DFT results

Q: What does DFT (LDA) give for KNbO3 (P4mm) (+2.25% biaxial strain in the (001) plane, other dimensions held) (remark: without LO-TO splitting)?
A: The top zone-centre optical mode is 534 cm^-1.
As measured, unstrained KNbO3 (orthorhombic perovskite, Amm2) has a highest zone-centre phonon of 602 cm⁻¹ (ceramic, 300 K, Raman scattering).

Task: estimate the rVV10 result for trigonal CdSb4Te7 (P-3m1) (remark: without LO-TO splitting).
Answer: top zone-centre optical mode 155 cm^-1

Q: What does DFT (r2SCAN) give for InGaN2 (P3m1) (remark: without LO-TO splitting)?
A: The top zone-centre optical mode is 661 cm^-1.

Q: What does PBEsol+D3(BJ) give for rhombohedral Na2HCl (R-3m) (remark: without LO-TO splitting)?
A: The top zone-centre optical mode is 706 cm^-1.

Q: What does PET-MAD-S 1.6 (machine-learned potential) give for InGaTlSb3 (Imm2) (remark: without LO-TO splitting)?
A: The top zone-centre optical mode is 202 cm^-1.

Q: What does PBE+D2 give for rhombohedral ZnSiN2 (zinc silicon nitride) (R3m) (remark: without LO-TO splitting)?
A: The top zone-centre optical mode is 1002 cm^-1.

Task: estimate the DFT-PBE result for SiO2 (P6222) (+2.4% biaxial strain in the (0001) plane, other dimensions held) (remark: without LO-TO splitting).
Answer: top zone-centre optical mode 1105 cm^-1
Experiment gives unstrained SiO2 (P42/mnm) a highest zone-centre phonon of 966.2 cm⁻¹ (Raman).

Task: estimate the MACE-MPA-0 (machine-learned potential) result for ZrGeO4 (P-4m2) (remark: without LO-TO splitting).
Answer: top zone-centre optical mode 670 cm^-1
Experimentally, ZrGeO4 (I41/a) has a highest zone-centre phonon of 802 cm⁻¹ (powder, Raman spectroscopy).

Q: What does PET-OMAD-S (machine-learned potential) give for rhombohedral In3B4As3Sb4 (R3m) (remark: without LO-TO splitting)?
A: The top zone-centre optical mode is 609 cm^-1.

Task: estimate the DFT-PBEsol result for hexagonal ScAl3C3 (P6_3/mmc) (+2.25% biaxial (0001) strain at constant perpendicular cell length) (remark: without LO-TO splitting).
Answer: top zone-centre optical mode 772 cm^-1

Q: What does PET-OMat-S (machine-learned potential) give for ZnO (P42/mnm) (-0.75% uniaxial strain along [100]) (remark: without LO-TO splitting)?
A: The top zone-centre optical mode is 553 cm^-1.
In the lab, unstrained ZnO (P63mc) shows a highest zone-centre phonon of 551.7 cm⁻¹ (single crystal, 10 K, inelastic neutron scattering).

Q: What does SevenNet-l3i5 (machine-learned potential) give for NiZnSn2 (P-3m1) (-3% biaxial strain in the (0001) plane) (remark: without LO-TO splitting)?
A: The top zone-centre optical mode is 198 cm^-1.

Task: estimate the DFT-PBE result for trigonal HfWVC3 (P-3m1) (at p = 15 GPa) (remark: without LO-TO splitting).
Answer: top zone-centre optical mode 730 cm^-1

Task: estimate the MACE-MPA-0 (machine-learned potential) result for Fe3Cu3Sn2 (P-6m2) (remark: without LO-TO splitting).
Answer: top zone-centre optical mode 210 cm^-1

Task: estimate the MACE-MPA-0 (machine-learned potential) result for CoPdPt (I4mm) (remark: without LO-TO splitting).
Answer: top zone-centre optical mode 215 cm^-1

Q: What does DFT-PBEsol give for gamma-zirconium monohydride (P4_2/mmc) (remark: without LO-TO splitting)?
A: The top zone-centre optical mode is 1350 cm^-1.

Q: What does PET-OMat-S (machine-learned potential) give for AlB2-type yttrium diboride (+1.6% (0001) biaxial strain) (remark: without LO-TO splitting)?
A: The top zone-centre optical mode is 574 cm^-1.

Q: What does DFT-PBE give for trigonal La2YScO6 (P3m1) (remark: without LO-TO splitting)?
A: The top zone-centre optical mode is 574 cm^-1.

Q: What does DFT-PBE give for tetragonal HfNbC2 (P4/mmm) (remark: without LO-TO splitting)?
A: The top zone-centre optical mode is 612 cm^-1.

Q: What does PW91 give for trigonal LiInTe2 (lithium indium telluride) (P3m1) (remark: without LO-TO splitting)?
A: The top zone-centre optical mode is 335 cm^-1.

Q: What does optB88-vdW give for trigonal Hg2AsBr (P3m1) (remark: without LO-TO splitting)?
A: The top zone-centre optical mode is 177 cm^-1.

Q: What does Stillinger-Weber (force field) give for monoclinic CdHg5Te6 (Pm) (remark: without LO-TO splitting)?
A: The top zone-centre optical mode is 192 cm^-1.

Task: estimate the Stillinger-Weber (force field) result for trigonal ordered CdS0.5Se0.25Te0.25 (P3m1) (remark: without LO-TO splitting).
Answer: top zone-centre optical mode 362 cm^-1

Q: What does DFT-PBE give for antifluorite Li2S (Fm-3m) (remark: without LO-TO splitting)?
A: The top zone-centre optical mode is 373 cm^-1.
As measured, it has a highest zone-centre phonon of 373 cm⁻¹ (powder, Raman spectroscopy).